First-principles data

* ordered In0.25Ga0.25Al0.5Sb (I-4, no. 82): r²SCAN volume 30.6 Å³ per atom
* MgSe4Te2Zn5 (Cm, no. 8): DFT-LDA hole mass (harmonic mean over directions) 0.276 m_e
* Al2Co4InMn (Pmmm, no. 47): HSE density of states within about 0.2 eV of the Fermi level 0.363 states/eV per atom, spin polarisation near the Fermi level -27.22 %, largest spin moment on one atom 3.839 μB
* AgF6Sb (R-3, no. 148): DFT-LDA (remark: doubtful: it relaxed to a cell whose proportions differ from the given one's by over 8%) volume 14.0 Å³ per atom [observed: AgF6Sb (Ia-3): volume = 14.93 Å³/atom (diffraction)]
* cubic TeZn, under uniaxial strain of +1.5% in the [111] direction: GGA-PBEsol (remark: without LO-TO splitting) top optical phonon 180 cm⁻¹ [observed: unstrained TeZn (zinc blende, F-43m): highest zone-centre phonon = 177 cm⁻¹ (single crystal, 300 K, off-resonance Raman)]
* HfZr2MoN4 (P-6m2): HSEsol density of states within about 0.2 eV of the Fermi level 0.278 states/eV per atom
* H6K2Sn (P-3m1, no. 164): DD-RSH-CAM calculated band gap 3.15 eV
* MgCdSe2 (R3m), -1.2% uniaxial strain along [0001]: B3LYP calculated smallest direct gap 2.648 eV
* Li2CdSiSe4 (I-4), -0.8% uniaxial strain along [100]: GGA-PBEsol lowest optical phonon at the zone centre (negative if imaginary) 52.06 cm⁻¹
* AsRbSn (P3m1, no. 156): PET-MAD-S 1.6 (machine-learned potential) lowest optical phonon at the zone centre (negative if imaginary) 67.17 cm⁻¹, mean lattice thermal conductivity at 300 K 2.615 W/(m K), lattice thermal conductivity across the c axis at 300 K 2.816 W/(m K), lattice thermal conductivity along the c axis at 300 K 2.213 W/(m K), mean lattice thermal conductivity at 300 K with a single isotope of each element 2.640 W/(m K)
* Pt6TaV (Cmmm, no. 65), (001) plane strained biaxially by +2.4%: vdW-DF net moment 0.12 μB per atom
* CuPd4 (I4/mmm, no. 139): r²SCAN volume 14.3 Å³ per atom
* Y3SiC (Pm-3m), on the lattice of Sc3SiC: AM05 density of states within about 0.2 eV of the Fermi level 0.312 states/eV per atom
* CsRbBr2F2 (I4mm), at 2 GPa: r²SCAN static permittivity 7.3
* CaAuO2 (C2/m): GGA-PBEsol energy of formation -1.60 eV per atom
* InAlAsSb (Pmm2): B3LYP volume 29.8 Å³ per atom
* CdMn6V3Zn2 (Cmmm, no. 65): AM05 (remark: doubtful) density of states within about 0.4 eV of the Fermi level 0.719 states/eV per atom, spin polarisation near the Fermi level -16.85 %, largest spin moment on one atom 2.601 μB
* AuHfNb2 (P4/mmm, no. 123): r²SCAN+SOC density of states within about 0.2 eV of the Fermi level 0.745 states/eV per atom
* Zr3SSeTe4 (P3m1): rVV10 volume 29.1 Å³ per atom
* Ti2NbCuAl4 (Pmmm): r²SCAN density 4.851 g/cm³, mean distance to the nearest neighbour 2.724 Å, lattice constant a 3.787 Å, lattice constant b 4.035 Å, lattice constant c 8.065 Å, mean distance from the Cu site to its 12 nearest neighbours 2.758 Å
* Li4RaSb2 (R-3m, no. 166), (0001) plane strained biaxially by +0.5%: PET-MAD-S 1.6 (machine-learned potential) lowest optical phonon at the zone centre (negative if imaginary) 44.61 cm⁻¹
* AuNiO2 (R-3m, no. 166): HISS (remark: doubtful: the cell isn't fully relaxed) volume 11.4 Å³ per atom
* akimotoite (MgO3Si) (R-3, no. 148), +6.75% [11-20]/[0001] shear strain: MACE-MPA-0 (machine-learned potential) lowest optical phonon at the zone centre (negative if imaginary) 249.0 cm⁻¹
* B3N2P (I-4m2, no. 119), under uniaxial strain of +1.5% in the [100] direction: GGA-PBEsol lowest optical phonon at the zone centre (negative if imaginary) 346.3 cm⁻¹, mean lattice thermal conductivity at 300 K 172.0 W/(m K), lattice thermal conductivity across the c axis at 300 K 196.6 W/(m K), mean lattice thermal conductivity at 300 K with a single isotope of each element 188.2 W/(m K)
* ordered AgAlSe0.5S1.5 (C2, no. 5): GGA-PBEsol calculated band gap 1.63 eV
* CdK2S4Si (C2, no. 5): r²SCAN mean distance from the Si site to its 4 nearest neighbours 2.136 Å
* Pb3Zn3Se5Te (P3m1): r²SCAN+rVV10 energy of formation -0.52 eV per atom
* CsKAg2O4 (C2): HISS+SOC (remark: doubtful) mean electron mass 1.63 electron masses
* Ir2InGa (P4/mmm): MACE-MPA-0 (machine-learned potential) bulk modulus 209 GPa
* Au2SnSb (R3m): GGA-PBEsol resistivity times mean free path, ρλ (mean over directions) 9.741 10⁻¹⁶ Ω m², resistivity times mean free path, ρλ (in the basal plane) 10.57 10⁻¹⁶ Ω m², resistivity times mean free path, ρλ (along c) 8.423 10⁻¹⁶ Ω m², Poisson's ratio (Hill average) 0.424, longitudinal speed of sound in a polycrystal 3.068 km/s, transverse speed of sound in a polycrystal 1.116 km/s
* Ta2Nb4C3 (P-3m1): DFT-LDA volume 13.4 Å³ per atom
* GaPt5 (C2/m, no. 12): GGA-PBEsol elastic Debye temperature 245.0 K